Computed values

Ta4Ti2C3 (tantalum titanium carbide) in P3m1, trigonal was studied in HSE12s+SOC, where its density of states within about 0.2 eV of the Fermi energy equals 0.549 states/eV per atom.
Within Stillinger-Weber (force field), wurtzite CdS in P63mc is found to have a volume per atom of 24.8 Å³ per atom. Experiment gives it a volume of 25.12 Å³/atom (diffraction).
Within MACE-MPA-0 (machine-learned potential), YAgOSe in R-3m, rhombohedral is found to have a bulk modulus K of 75 GPa.
Within rVV10, Hf2Se3Te in Cm (at 4 GPa) is found to have a density of states within about 0.2 eV of the Fermi energy of 0.141 states/eV per atom.